Sr4PtPd [C2/m]
functional: PET-OMat-S (machine-learned potential)
arithmetic mean of the Voigt and Reuss shear moduli: 8.59 GPa
modulus of elasticity (Hill average): 21.98 GPa
Poisson's ratio (Voigt–Reuss–Hill average): 0.279
speed of sound (longitudinal, polycrystalline): 2.494 km s⁻¹
speed of sound (shear waves, polycrystal): 1.380 km s⁻¹
Debye temperature (elastic): 133.9 K

Ge2PN3 [P21]
functional: PET-OMAD-S (machine-learned potential)
remark: doubtful: it relaxed to a cell whose proportions differ from the given one's by over 8%
arithmetic mean of the Voigt and Reuss shear moduli: 63.15 GPa
modulus of elasticity (Hill average): 151.7 GPa
highest Gamma-point phonon wavenumber of the calculated cell: 947.5 cm⁻¹
energy of mixing ΔE_mix (reference states: GeN2 and GeP2, both in space group Pa-3): 196.1 meV/atom
Poisson's ratio (Voigt–Reuss–Hill average): 0.201
speed of sound (longitudinal, polycrystalline): 5.806 km s⁻¹

Cd2Al2Se3Te2 [P-3m1]
functional: PET-OMAD-S+D3(BJ) (machine-learned potential)
arithmetic mean of the Voigt and Reuss shear moduli: 19.16 GPa
modulus of elasticity (Hill average): 50.40 GPa
c11: 78.87 GPa
c12: 34.93 GPa
c13: 27.21 GPa
c33: 73.58 GPa

In2AlPTe3 [Cm]
functional: DFT (PBEsol)
arithmetic mean of the Voigt and Reuss shear moduli: 19.92 GPa
modulus of elasticity (Hill average): 50.83 GPa
Poisson's ratio (Voigt–Reuss–Hill average): 0.276
speed of sound (longitudinal, polycrystalline): 3.490 km s⁻¹
speed of sound (shear waves, polycrystal): 1.942 km s⁻¹
Debye temperature (elastic): 207.0 K

B4P2AsSb [P-4m2]
functional: GFN1-xTB (tight binding)
arithmetic mean of the Voigt and Reuss shear moduli: 114.4 GPa
modulus of elasticity (Hill average): 272.8 GPa
c11: 323.3 GPa
c12: 34.71 GPa
c13: 87.10 GPa
c33: 265.4 GPa

MoAl5 [Amm2]
functional: PET-OMAD-S (machine-learned potential)
arithmetic mean of the Voigt and Reuss shear moduli: 45.57 GPa
modulus of elasticity (Hill average): 120.1 GPa
Poisson's ratio (Voigt–Reuss–Hill average): 0.318
speed of sound (longitudinal, polycrystalline): 6.425 km s⁻¹
speed of sound (shear waves, polycrystal): 3.317 km s⁻¹
Debye temperature (elastic): 444.2 K

CsNa2BN2 [I4/mmm]
functional: PET-OMAD-S (machine-learned potential)
arithmetic mean of the Voigt and Reuss shear moduli: 22.03 GPa
modulus of elasticity (Hill average): 56.39 GPa
c11: 71.47 GPa
c12: 27.12 GPa
c13: 31.61 GPa
c33: 61.57 GPa

Rb6Cl2I3Br [C2]
functional: MACE-MPA-0 (machine-learned potential)
arithmetic mean of the Voigt and Reuss shear moduli: 5.93 GPa
modulus of elasticity (Hill average): 15.24 GPa
highest Gamma-point phonon wavenumber of the calculated cell: 108.2 cm⁻¹
energy of mixing ΔE_mix (reference states: Rb3ClBr2 and Rb3ClI2, both in space group Immm): 2.241 meV/atom
Poisson's ratio (Voigt–Reuss–Hill average): 0.284
speed of sound (longitudinal, polycrystalline): 2.474 km s⁻¹

CaAl2SnO6 [R3]
functional: SevenNet-0 (machine-learned potential)
arithmetic mean of the Voigt and Reuss shear moduli: 76.29 GPa
modulus of elasticity (Hill average): 196.1 GPa
c11: 301.2 GPa
c12: 134.4 GPa
c13: 75.06 GPa
c33: 226.5 GPa

CsRb2MgI5 [Immm]
functional: PET-OMat-S (machine-learned potential)
arithmetic mean of the Voigt and Reuss shear moduli: 4.26 GPa
modulus of elasticity (Hill average): 11.29 GPa
Poisson's ratio (Voigt–Reuss–Hill average): 0.323
speed of sound (longitudinal, polycrystalline): 2.112 km s⁻¹
speed of sound (shear waves, polycrystal): 1.080 km s⁻¹
Debye temperature (elastic): 98.71 K

MgCrTeO6 [P312]
functional: SevenNet-l3i5 (machine-learned potential)
arithmetic mean of the Voigt and Reuss shear moduli: 30.86 GPa
modulus of elasticity (Hill average): 84.25 GPa
c11: 188.7 GPa
c12: 129.0 GPa
c13: 55.63 GPa
c33: 128.5 GPa

SrRhCoP2 [I-4m2]
functional: SevenNet-0 (machine-learned potential)
arithmetic mean of the Voigt and Reuss shear moduli: 18.66 GPa
modulus of elasticity (Hill average): 51.61 GPa
c11: 136.8 GPa
c12: 63.27 GPa
c13: 53.33 GPa
c33: 79.50 GPa

MgLaPtGe2 [I-4m2]
functional: PET-OMat-S (machine-learned potential)
arithmetic mean of the Voigt and Reuss shear moduli: 48.33 GPa
modulus of elasticity (Hill average): 122.9 GPa
c11: 147.8 GPa
c12: 54.63 GPa
c13: 63.65 GPa
c33: 148.8 GPa

TaVN2 [P-6]
functional: PET-OMat-S (machine-learned potential)
arithmetic mean of the Voigt and Reuss shear moduli: 161.6 GPa
modulus of elasticity (Hill average): 411.5 GPa
c11: 479.3 GPa
c12: 224.9 GPa
c13: 167.7 GPa
c33: 648.5 GPa

In5GaN2Bi4 [C2]
functional: PET-OMat-S (machine-learned potential)
arithmetic mean of the Voigt and Reuss shear moduli: 12.18 GPa
modulus of elasticity (Hill average): 33.64 GPa
Poisson's ratio (Voigt–Reuss–Hill average): 0.381
speed of sound (longitudinal, polycrystalline): 2.929 km s⁻¹
speed of sound (shear waves, polycrystal): 1.282 km s⁻¹
Debye temperature (elastic): 141.7 K

Ag2CdSiS2Te2 [Fmm2]
functional: PET-OMAD-S (machine-learned potential)
arithmetic mean of the Voigt and Reuss shear moduli: 15.02 GPa
modulus of elasticity (Hill average): 41.09 GPa
highest Gamma-point phonon wavenumber of the calculated cell: 444.2 cm⁻¹
Poisson's ratio (Voigt–Reuss–Hill average): 0.368
speed of sound (longitudinal, polycrystalline): 3.643 km s⁻¹
speed of sound (shear waves, polycrystal): 1.663 km s⁻¹

Ba3Sc2O7 [I4/mmm]
functional: MACE-MPA-0 (machine-learned potential)
arithmetic mean of the Voigt and Reuss shear moduli: 39.52 GPa
modulus of elasticity (Hill average): 104.0 GPa
c11: 181.9 GPa
c12: 60.40 GPa
c13: 55.21 GPa
c33: 147.1 GPa

Cd2Mg2SeTe3 [R3m]
functional: PET-OMAD-S (machine-learned potential)
arithmetic mean of the Voigt and Reuss shear moduli: 12.42 GPa
modulus of elasticity (Hill average): 33.69 GPa
c11: 60.01 GPa
c12: 31.02 GPa
c13: 27.08 GPa
c33: 61.80 GPa

hexagonal ZnSe, P = 4 GPa
functional: PET-OMAD-S (machine-learned potential)
arithmetic mean of the Voigt and Reuss shear moduli: 27.68 GPa
modulus of elasticity (Hill average): 74.35 GPa
c11: 117.7 GPa
c12: 64.15 GPa
c13: 51.43 GPa
c33: 140.8 GPa
observed: ZnSe (F-43m) at ambient pressure: shear modulus = 29.1 GPa; ZnSe (cubic, F-43m) at ambient pressure: Young's modulus = 67.2 GPa

Hf2TiC3 [I4/mmm]
functional: PET-OMAD-S (machine-learned potential)
arithmetic mean of the Voigt and Reuss shear moduli: 165.5 GPa
modulus of elasticity (Hill average): 400.9 GPa
c11: 447.7 GPa
c12: 162.0 GPa
c13: 86.57 GPa
c33: 517.6 GPa

Zn3STe2 [Cc]
functional: Stillinger-Weber (force field)
arithmetic mean of the Voigt and Reuss shear moduli: 32.00 GPa
modulus of elasticity (Hill average): 85.26 GPa
highest Gamma-point phonon wavenumber of the calculated cell: 426.5 cm⁻¹
Poisson's ratio (Voigt–Reuss–Hill average): 0.332
speed of sound (longitudinal, polycrystalline): 4.916 km s⁻¹
speed of sound (shear waves, polycrystal): 2.466 km s⁻¹

BaSrAuGe [R3m]
functional: PET-MAD-S 1.6 (machine-learned potential)
arithmetic mean of the Voigt and Reuss shear moduli: 9.62 GPa
modulus of elasticity (Hill average): 24.43 GPa
c11: 58.82 GPa
c12: 9.72 GPa
c13: 4.67 GPa
c33: 21.96 GPa

BaRhAl6 [P4/mmm]
functional: PET-OMAD-S (machine-learned potential)
arithmetic mean of the Voigt and Reuss shear moduli: 38.95 GPa
modulus of elasticity (Hill average): 98.57 GPa
c11: 125.7 GPa
c12: 35.92 GPa
c13: 49.20 GPa
c33: 109.8 GPa

SrMgPdGe2 [I-4m2]
functional: PET-OMat-S (machine-learned potential)
arithmetic mean of the Voigt and Reuss shear moduli: 36.30 GPa
modulus of elasticity (Hill average): 90.96 GPa
c11: 95.74 GPa
c12: 34.64 GPa
c13: 44.54 GPa
c33: 119.3 GPa